| compound | space group | theory | V/N [Å³/atom] | observed |
|---|---|---|---|---|
| YSeF | P4/nmm, No. 129 | DFT (r2SCAN) | 17.7 | YSeF (Pnma): volume 21.28 Å³/atom (diffraction) |
| MnNiZn | P-4m2, No. 115 | DFT (r2SCAN) | 12.7 | - |
| Lu3Zn2P3O2 | P3m1, No. 156 | DFT (r2SCAN) | 17.0 | - |
| FeSi-type MnSi | - | DFT (r2SCAN) | 11.8 | volume 11.82 Å³/atom (diffraction) |
| NdMn2Si2 | I4/mmm, No. 139 | DFT (r2SCAN) | 17.8 | volume 16.80 Å³/atom (diffraction) |
| Mn2Co13Be3Si2 | I4/mmm, No. 139 | DFT-PBE | 10.5 | - |
| NaMn2GaO4 | I-4, No. 82 | DFT (r2SCAN) | 12.9 | - |
| Mn3Co13Be2Si2 | P4/mmm, No. 123 | DFT (r2SCAN) | 10.7 | - |